Computed values

DFT (r2SCAN) predicts that monoclinic CoIBr (Cc, monoclinic) has a maximum local magnetic moment of 2.42 μB, a magnetization of 0.00 T and an E(lowest non-FM order) − E(FM) of -43 meV per magnetic atom.
hybrid DFT (HSE06) predicts that triclinic TlRe3Te4Cl2 (P-1, triclinic) has a theoretical energy gap of 1.32 eV.
DFT (r2SCAN) gives LiLa2Cd (Fm-3m) a net magnetization of 0.17 μ_B/atom.
r²SCAN+rVV10 predicts that Zn2CoSe3·8H2O (P21) (remark: the magnetic order is undecided) has a net magnetization of 0.00 μ_B/atom.
DFT (PBE) gives tetragonal CaAu2Ge2 (I4/mmm, tetragonal) an average volume per atom of 21.2 Å^3/atom. As measured, it has a volume of 20.08 Å³/atom (diffraction).
DFT (PBEsol) predicts that monoclinic Ba2Cu4Zr3S10 (C2/m, monoclinic) has a calculated density of 4.57 g cm⁻³.
DFT (r2SCAN) gives hexagonal NaSnN (P63mc, hexagonal) a calculated density of 4.95 g cm⁻³ and a cohesive energy per atom of 3.22 eV/atom.
hybrid DFT (HSE06) gives ZrS2 (P42/nmc) a theoretical energy gap of 2.52 eV. Experimentally, ZrS2 (P-3m1) has a band gap of 1.82 eV.
DFT (r2SCAN) predicts that hexagonal Mn4Ni3Cu3Be2 (P-6m2, hexagonal) has an average volume per atom of 11.7 Å^3/atom.
hybrid DFT (HSE06) gives double perovskite NaLaMgWO6 (C2/m, monoclinic) a theoretical energy gap of 4.68 eV.
DFT (r2SCAN) predicts that hexagonal LaRuCuGa3 (P-6m2, hexagonal) has a formation enthalpy of -0.42 eV/atom.
hybrid DFT (HSE06) gives tetragonal RbHgF3 (P4/mmm, tetragonal) a theoretical energy gap of 3.54 eV.
r²SCAN+U predicts that monoclinic Y2Mn7O10 (Pm, monoclinic) (remark: the magnetic order is undecided) has a net magnetization of 0.26 μ_B/atom.
DFT (r2SCAN) gives Gd2Os3Ir (P63/mmc) a formation enthalpy of -0.41 eV/atom.
hybrid DFT (HSE06) gives rhombohedral Pb3ZrO8 (R-3, rhombohedral) a theoretical energy gap of 1.57 eV.
r²SCAN+rVV10 gives KLiPbCl6 (R3) a weight fraction released as Cl2 in the first step of 7.6 %.
DFT (PBE) predicts that HfO2 (P-3m1) (no spin) has a theoretical lowest direct bandgap of 5.00 eV. Experiment gives HfO2 (monoclinic, P21/c) a smallest direct gap of 5.61 eV (powder, 300 K, diffuse reflectance).
r²SCAN+rVV10 predicts that MgIn2Se4 (R-3m) has an average volume per atom of 27.2 Å^3/atom.
DFT (PBE) predicts that tetragonal CaPt8Be4 (I4/mmm, tetragonal) has a calculated density of 14.72 g cm⁻³, a cohesive energy per atom of 5.25 eV/atom and a density of states at the Fermi level of 0.48 per eV per atom.
HSEsol predicts that hexagonal SrAgAs (P-6m2, hexagonal) has a calculated density of 6.09 g cm⁻³ and an energy relative to the most stable decomposition products of 56 meV/atom.
DFT (r2SCAN) gives trigonal CaNb2N2 (P-3m1, trigonal) an average volume per atom of 13.8 Å^3/atom.
DFT (r2SCAN) predicts that rhombohedral Lu3RhO6 (R-3, rhombohedral) has a net magnetization of 0.00 μ_B/atom.
DFT (r2SCAN) predicts that orthorhombic Fe4Ni5Ge3 (Imm2, orthorhombic) has a net magnetization of 1.05 μ_B/atom.
DFT (PBE) gives hexagonal Ti5B4S3 (P-6m2, hexagonal) a shear elastic modulus of 159 GPa and an elastic modulus of 372 GPa.